Formula & Symmetry & System & Method & Remark & Result & observed \\
\hline
Al$_2$Be$_3$CdHg$_2$Cu$_2$Te$_{10}$ & C2, no. 5 & - & DD-RSH-CAM with spin-orbit coupling & - & computed band gap E$_g$ 1.95 eV & - \\
ZrY$_2$N$_3$ & P-3m1, no. 164 & dilute O impurity & r2SCAN & - & enthalpy of solution of O substituting for N -6.44 eV; solution energy of O on the N site at saturation 0.13 eV; volume change per O atom substituting for N -1.5 Å3 & - \\
RuTaSi & Pnma, no. 62 & - & r2SCAN & - & ρ 11.77 g/cc; energy above the lowest-energy combination of other phases -72 meV per atom; cohesive energy (E$_{coh}$) 6.99 eV atom⁻¹; electronic density of states at the Fermi level N(E$_F$) 0.63 per eV per atom & - \\
quartz-type BPO4 & P3121 & - & r2SCAN & - & net magnetic moment μ 0.00 μB/atom & - \\
BiTeI & P-3m1, no. 164 & - & rev-vdW-DF2 & - & ΔH$_f$ -0.35 eV atom⁻¹ & BiTeI (P3m1): formation enthalpy -82.58 kJ/mol, or -0.2853 eV/atom (298 K, EMF data of Aliev and Babanly 2008) \\
CoCrP & P-62m, no. 189 & - & r2SCAN & - & largest atom-resolved magnetic moment 2.67 μB; saturation magnetization 0.00 T; unsigned degree of spin polarisation at E$_F$ 0.00 %; energy gain of the FM state over the most stable alternative spin configuration -36 meV per magnetic atom & - \\
Be$_2$CdMg$_2$Te$_5$ & C2, no. 5 & - & HSE06 & - & computed minimum direct band gap 3.14 eV; computed band gap including spin-orbit coupling 2.70 eV & - \\
Co$_4$Fe$_4$Ti & I4/mmm, no. 139 & - & r2SCAN & - & volume 11.8 Å3/atom & - \\
In2SeS2 & I41md & - & HSEsol & - & volume 30.4 Å3/atom & - \\
Sn$_3$Fe$_2$Mn (110) & Cmmm, no. 65 & - & r2SCAN & - & work function φ 4.33 eV & - \\
TiZr$_3$Ba$_8$Se$_4$S$_{12}$ & Cmmm, no. 65 & - & vdW-DF3-opt2 & - & volume 27.4 Å3/atom & - \\
TiTaN2 & P63/mmc & - & r2SCAN & - & volume 10.1 Å3/atom & - \\
SnNaP & R3m, no. 160 & - & r2SCAN+rVV10 & - & ρ 3.77 g/cc; energy above the lowest-energy combination of other phases 13 meV per atom; cohesive energy (E$_{coh}$) 3.10 eV atom⁻¹ & - \\
InMgY$_3$CaSe$_8$ & Pmc2$_1$, no. 26 & - & derived from HSE06, and from the study of doping limits (r2SCAN+rVV10, against HSE06's band edges) & - & Fermi energy range ΔE$_F$ between the two doping limits 0.76 eV & - \\
Ir$_2$SnTeSe$_2$ & P2$_1$, no. 4 & - & HSE06 & - & computed band gap E$_g$ 0.00 eV & - \\
Nb$_6$Sc$_{10}$C$_{15}$ & Im-3m, no. 229 & - & r2SCAN & - & ρ 5.16 g/cc; energy above the lowest-energy combination of other phases 50 meV per atom; cohesive energy (E$_{coh}$) 6.90 eV atom⁻¹; electronic density of states at the Fermi level N(E$_F$) 0.26 per eV per atom & - \\
CaAuC3 & P-3m1, trigonal & - & r2SCAN & - & volume 14.4 Å3/atom & - \\
ordered Mg$_{0.5}$Zn$_{0.5}$O & Pmc2$_1$, no. 26 & - & r2SCAN+rVV10 for the defects, against the other code's G0W0 band edges & - & p-type pinning energy E$_{pin}$(p) − E$_{VBM}$(G₀W₀) 0.84 eV; n-type dopability limit E$_C$ − E$_F$ (E$_C$ from one-shot GW) -0.98 eV & - \\
TlIn7Ga16N24 & Pm, monoclinic & - & HSE06 & - & net magnetic moment μ 0.00 μB/atom & - \\
ZnCd$_2$TeSe$_2$ & P3m1, no. 156 & - & r2SCAN+rVV10 & - & net magnetic moment μ 0.00 μB/atom & - \\
Cd$_7$Sb$_2$Te$_4$ (106) & C2/c, no. 15 & - & r2SCAN+rVV10 & - & ionisation energy 5.04 eV & - \\
CaSrN (100) & F-43m, no. 216 & alternative termination & r2SCAN+rVV10 & - & surface energy γ 0.63 J m⁻² & - \\
SnCdRhLi (01-12) & R-3m, no. 166 & - & r2SCAN & on (01−12), next to Cd and Rh & DFT-r2SCAN energy of side-by-side H$_2$ dissociation products -0.48 eV & - \\
Cd$_2$Rh$_5$SiB$_2$ & Pmmm, no. 47 & - & r2SCAN & - & volume 13.2 Å3/atom & - \\
Bi$_2$Ru$_2$Zr$_4$Ba & P4/mmm, no. 123 & - & r2SCAN & - & computed band gap E$_g$ 0.00 eV & - \\
Rb$_2$S & P6$_3$/mmc, no. 194 & - & HSE06+D3 & - & computed band gap E$_g$ 3.00 eV & - \\
Ti$_2$Sr$_2$Sb$_2$OF$_2$ & I4/mmm, no. 139 & - & r2SCAN & - & computed band gap E$_g$ 0.00 eV & - \\
TaBiSrO$_4$F$_2$ & Pc, no. 7 & - & r2SCAN+rVV10 & - & ρ 7.89 g/cc; energy above the lowest-energy combination of other phases 72 meV per atom; cohesive energy (E$_{coh}$) 5.90 eV atom⁻¹ & - \\
Co$_2$Mg$_3$Ge & Fd-3m, no. 227 & - & r2SCAN & - & net magnetic moment μ 0.00 μB/atom & - \\
InCuIr$_2$Hf$_3$Sb$_2$ & Imm2, no. 44 & - & r2SCAN & - & net magnetic moment μ 0.00 μB/atom & - \\
Li$_3$N & Pm-3n, no. 223 & - & HSE06 & - & volume 7.8 Å3/atom & Li3N (P6/mmm): volume 11.36 Å³/atom (diffraction) \\
In$_2$Cs$_2$Sb$_2$As & P2$_1$/c, no. 14 & - & r2SCAN+rVV10 & - & ρ 5.27 g/cc; energy above the lowest-energy combination of other phases -21 meV per atom; cohesive energy (E$_{coh}$) 2.77 eV atom⁻¹ & - \\